DFT results

HSE06 gives Ni2Al (I4/mmm) a theoretical band gap E<sub>g</sub> of 0.00 eV. HSE06 gives AlInHf<sub>4</sub> (P-6m2, hexagonal) (on the lattice of Sc4InAl) an average DOS within approximately ±0.2 eV of the Fermi level of 0.710 states/eV per atom. LDA predicts that Ga<sub>2</sub>InBP<sub>4</sub> (R3m, rhombohedral) (+0.5% biaxial strain in the (0001) plane) has a mean atomic volume of 18.9 Å³/atom. PBEsol+SOC gives antiperovskite InCo<sub>3</sub>N (on the lattice of Co3PdN) a magnetic moment of 0.51 μ_B/atom. RPA@r²SCAN predicts that Mg3CdO4 (P-6m2) has an enthalpy of formation of -2.47 eV per atom. SevenNet-0 (machine-learned potential) gives Cd2Zn2TeS3 (Cm) a Hill-averaged shear modulus G<sub>H</sub> of 15.71 GPa, a Hill-averaged Young's modulus of 42.85 GPa, a Poisson's ratio (Voigt–Reuss–Hill average) of 0.363, a v<sub>L</sub> (polycrystal) of 3.918 km/s, a polycrystalline transverse sound velocity of 1.815 km/s and a Debye temperature Θ<sub>D</sub> from the average sound velocity of 207.6 K. MS2 predicts that PdSrTe (F-43m, cubic) (remark: doubtful: it includes the strain energy of another functional's geometry) has an enthalpy of formation of -1.01 eV per atom. RPA@PBEsol predicts that NiPt<sub>2</sub>Co (P4/mmm, tetragonal) (remark: doubtful: it includes the strain energy of another functional's geometry) has an enthalpy of formation of -0.14 eV per atom. AM05 gives FeCa<sub>2</sub>N<sub>2</sub> (C2/m, monoclinic) (remark: not the ground state) a magnetic moment of 0.39 μ_B/atom. r2SCAN gives Ga<sub>11</sub>Al (Cm, monoclinic) an enthalpy of formation of 0.07 eV per atom. PBEsol predicts that zinc blende gallium mononitride (-3% uniaxial strain along [111]) has a mean atomic volume of 11.2 Å³/atom. Experiment gives unstrained GaN (P63mc) a volume of 11.52 Å³/atom (diffraction). r²SCAN+D3(BJ)-ATM gives Ta<sub>4</sub>Bi<sub>3</sub>InO<sub>16</sub> (P1, triclinic) (remark: doubtful: it includes the strain energy of another functional's geometry) a ΔE<sub>mix</sub> vs. P-1 BiTaO<sub>4</sub> and P-1 InTaO<sub>4</sub> of 13.53 meV/atom. TM predicts that CaSb<sub>2</sub>HfO<sub>6</sub> (R3, rhombohedral) (on the lattice of CaSb2TiO6) has a theoretical band gap E<sub>g</sub> of 2.92 eV. r2SCAN predicts that open-framework Si (Si24) (Cmcm) (+0.5% biaxial strain in the (010) plane) has a mean atomic volume of 21.9 Å³/atom. In experiments on unstrained Si (Fd-3m), the volume is 20.02 Å³/atom (diffraction). PET-OMAD-S (machine-learned potential) predicts that Mg2Zn3S4Te (R3m) has a Hill-averaged shear modulus G<sub>H</sub> of 21.12 GPa, a Hill-averaged Young's modulus of 56.59 GPa, a single-crystal elastic constant C11 of 90.46 GPa, a single-crystal elastic constant C12 of 45.34 GPa, a single-crystal elastic constant C13 of 36.06 GPa and a single-crystal elastic constant C33 of 115.0 GPa. LAK predicts that Ga<sub>3</sub>CoLa (I4mm, tetragonal) has an average DOS within approximately ±0.2 eV of the Fermi level of 0.769 states/eV per atom. PBEsol gives Na<sub>2</sub>RbCsS<sub>2</sub> (P4mm, tetragonal) a hole effective mass (harmonic mean over directions) of 1.246 mₑ, a Hill-averaged shear modulus G<sub>H</sub> of 11.71 GPa, a Hill-averaged Young's modulus of 30.13 GPa, a single-crystal elastic constant C11 of 43.79 GPa and a single-crystal elastic constant C12 of 8.25 GPa. SevenNet-l3i5 (machine-learned potential) predicts that TiAg<sub>2</sub>BeSe<sub>4</sub> (I-42m, tetragonal) has a lowest q = 0 optical phonon frequency ν<sub>opt</sub> (minus sign if imaginary) of 43.33 cm-1. PBEsol gives Ti<sub>2</sub>SiSb<sub>3</sub> (P-4m2, tetragonal) a ρ(300 K) of 34.4 micro-ohm cm. r2SCAN gives Ag<sub>4</sub>LuLa<sub>3</sub>O<sub>4</sub> (I4mm, tetragonal) (remark: doubtful: the cell and its end members may not have kept one structure) a ΔE<sub>mix</sub> vs. P4/nmm LaAgO and P4/nmm LuAgO of 10.75 meV/atom. HSE06 predicts that Sn<sub>2</sub>V<sub>5</sub>Nb (P-4m2, tetragonal) has a theoretical band gap E<sub>g</sub> of 0.00 eV. HSE06 predicts that SnO<sub>2</sub> (tin(IV) oxide) (I-4, tetragonal) has a theoretical smallest valence-to-conduction band gap at the same k-point of 4.179 eV. In experiments on SnO2 (tetragonal, P42/mnm), the band gap is 3.54 eV (300 K). r2SCAN predicts that MnP-type nickel monogermanide has an average DOS within approximately ±0.2 eV of the Fermi level of 0.298 states/eV per atom. Stillinger-Weber (force field) predicts that Hg<sub>4</sub>Te<sub>3</sub>Se (P-43m, cubic) has a K<sub>0</sub> of 44 GPa. BEEF-vdW predicts that GaBrI<sub>2</sub> (Cm, monoclinic) has a Hill-averaged shear modulus G<sub>H</sub> of 2.80 GPa, a Hill-averaged Young's modulus of 7.40 GPa and a Poisson's ratio (Voigt–Reuss–Hill average) of 0.319. PBEsol gives Ca<sub>3</sub>SeC<sub>3</sub> (P-6m2, hexagonal) (remark: without LO-TO splitting) a highest optical phonon frequency at Γ of 1727 cm-1. PET-MAD-S 1.6+D3(BJ) (machine-learned potential) gives Cu<sub>2</sub>MgGeSeTe<sub>3</sub> (Cm, monoclinic) a K<sub>0</sub> of 54 GPa. PBEsol predicts that CuPdTiHf (P4mm, tetragonal) has a single-crystal elastic constant C13 of 124.8 GPa, a single-crystal elastic constant C33 of 214.8 GPa, a single-crystal elastic constant C44 of 93.20 GPa, a ħω_p (directional average) of 4.123 eV, an intraband plasma frequency ω<sub>p</sub> (E ∥ ab) of 4.221 eV and a c-axis Drude plasma frequency of 3.919 eV. rVV10 predicts that Hf3Te2 (I4/mmm) (+3% uniaxial strain along [100]) has a mean atomic volume of 25.9 Å³/atom. N12 predicts that SbOF (antimony(III) oxide fluoride) (R-3m, rhombohedral) has a mean atomic volume of 15.4 Å³/atom. Experiment gives SbOF (Pnma) a volume of 16.62 Å³/atom (diffraction). r2SCAN predicts that Ru2CuAl3 (Cmmm) has a density of 7.319 g/cm3, an average nearest-neighbor distance of 2.537 Å, a cell length a of 4.126 Å, a lattice constant b of 12.50 Å, a c-axis length of 3.050 Å and an average distance from the Cu site to its 14 nearest neighbors of 2.744 Å. r2SCAN predicts that SnLu<sub>4</sub>C<sub>2</sub>Sb (P-6m2, hexagonal) (remark: without LO-TO splitting) has a highest optical phonon frequency at Γ of 509 cm-1.